crystal & space group & system & theory & remark & result & observed \\
\hline
CoPd$_{3}$Ni$_{4}$ & #139 & - & PET-OMat-S (machine-learned potential) & - & second-order elastic constant C$_{44}$ 107.2 GPa; Poisson's ratio (Voigt–Reuss–Hill average) 0.314; aggregate compressional wave velocity V$_{P}$ 5.299 km s⁻¹; polycrystalline transverse sound velocity 2.759 km s⁻¹; elastic-constant Debye temperature T$_{D}$ 395.0 K & - \\
LiTi3O6 & Cm & - & AM05 & - & density of states N(E) averaged over approximately E$_{F}$ ± 0.2 eV 0.557 states/eV per atom; electron spin polarization in an energy window around E$_{F}$ 49.14 %; largest atomic spin magnetic moment 0.377 μ_B & - \\
Sn$_{4}$Ge$_{3}$Si$_{3}$ & #44 & - & DFT-PBEsol & - & V/N 26 A^3/atom & - \\
GeIBr$_{2}$ & #12 & - & PET-OMAD-S+D3(BJ) (machine-learned potential) & - & lowest zone-center optical phonon frequency (negative if imaginary) 17.10 cm^-1 & - \\
NaGeSb & P63mc & - & sX-LDA & doubtful: the gap is so narrow that the bands may be crossed or inverted & theoretical minimum direct band gap 0.517 eV & - \\
CoPd$_{3}$Ge$_{2}$ & #156 & - & DFT-r2SCAN & - & density of states N(E) averaged over approximately E$_{F}$ ± 0.4 eV 0.423 states/eV per atom; electron spin polarization in an energy window around E$_{F}$ -18.90 %; largest atomic spin magnetic moment 1.708 μ_B & - \\
Ti3Al2Cu & P-3m1 & - & MACE-MPA-0 (machine-learned potential) & without LO-TO splitting & highest-frequency Γ mode without LO–TO splitting 320 cm^-1 & - \\
Cd$_{3}$Zn$_{2}$Te$_{5}$ & #8 & +1.6% isotropic strain within the (100) plane & DFT-HSE06 & doubtful: the k-mesh, or the interpolation on it, may be too coarse & theoretical minimum direct band gap 1.578 eV & Zn0.40Cd0.60Te (alloy, F-43m): band gap 1.84 eV (film, 4.5 K, exciton photoluminescence plus binding energy) \\
RhCu$_{5}$ & #155 & - & PET-OMat-S (machine-learned potential) & without LO-TO splitting & highest-frequency Γ mode without LO–TO splitting 247 cm^-1 & - \\
CuS$_{2}$F & #20 & - & SevenNet-0 (machine-learned potential) & - & lowest zone-center optical phonon frequency (negative if imaginary) -52.68 cm^-1 & - \\
PbSiCSn & Pmm2 & - & mBEEF & doubtful & density of states N(E) averaged over approximately E$_{F}$ ± 0.2 eV 0.325 states/eV per atom & - \\
Hf$_{2}$NbSb & #123 & - & PET-OMat-S (machine-learned potential) & - & second-order elastic constant C$_{44}$ 58.62 GPa; Poisson's ratio (Voigt–Reuss–Hill average) 0.291; aggregate compressional wave velocity V$_{P}$ 4.250 km s⁻¹; polycrystalline transverse sound velocity 2.308 km s⁻¹; elastic-constant Debye temperature T$_{D}$ 278.4 K & - \\
Ti$_{3}$Ni$_{4}$Ge$_{4}$ & #71 & pressurized to 6 GPa & PET-OMat-S (machine-learned potential) & - & V/N 14 A^3/atom & - \\
LiZn$_{2}$AlSe$_{4}$ & #82 & keeping the LiCd$_{2}$AlSe$_{4}$ lattice & DFT-PBEsol & - & K$_{0}$ 30 GPa & - \\
CO$_{2}$ & #166 & - & HSE06+D3 & doubtful: two programs disagree under rVV10 & lattice parameter a 5.412 Å; lattice parameter c 5.481 Å & - \\
ZrNiGe & #62 & uniaxial [100] strain of +3% & DFT-r2SCAN & - & lattice parameter a 6.757 Å; lattice parameter b 3.844 Å; lattice parameter c 7.287 Å; density 7.811 g/cc; average nearest-neighbor distance 2.523 Å; smallest first-neighbour distance of nickel 2.400 Å & ZrNiGe (Pnma): a = 6.553, b = 3.883, c = 7.36 Å (quoted from experiment, on the paper's own axes) \\